Calculated properties

| Crystal | Symmetry | Method | Result | experimental value |
|---|---|---|---|---|
| trigonal Ca3STe2 | P-3m1 | r2SCAN meta-GGA | elastic tensor component C33 77.94 GPa; elastic tensor component C44 36.66 GPa; polycrystalline Poisson's ratio ν (Hill average) 0.229; longitudinal sound velocity vl (polycrystalline) 4.713 km/s; transverse wave speed cT in a polycrystalline solid 2.793 km/s; Debye temperature (elastic) 299.0 K | - |
| tetragonal LaAlGe | I41md | DFT (PBEsol) | elastic tensor component C33 171.3 GPa; elastic tensor component C44 61.81 GPa; polycrystalline Poisson's ratio ν (Hill average) 0.226; longitudinal sound velocity vl (polycrystalline) 5.078 km/s; transverse wave speed cT in a polycrystalline solid 3.020 km/s; Debye temperature (elastic) 351.0 K | Debye temperature 436 K (LaPtSi-type tetragonal, calorimetric, heat capacity) |
| rhombohedral Mg2ScWS6 | R3 | DFT (PBEsol) | elastic tensor component C33 128.2 GPa; elastic tensor component C44 47.03 GPa; frequency of the highest optical mode at Γ in the computed cell 414.8 cm^-1; polycrystalline Poisson's ratio ν (Hill average) 0.300; longitudinal sound velocity vl (polycrystalline) 5.850 km/s; transverse wave speed cT in a polycrystalline solid 3.124 km/s | - |
| rhombohedral HfCoGe2Si2 | R3m | DFT (PBEsol) | elastic tensor component C33 298.5 GPa; elastic tensor component C44 105.0 GPa; Drude plasma energy ħω_p averaged over directions 4.005 eV; intraband plasma energy for polarisation parallel to the basal plane 3.797 eV; ħω_p,c 4.393 eV; bulk resistivity × MFP, directional mean 19.01 10⁻¹⁶ Ω m² | - |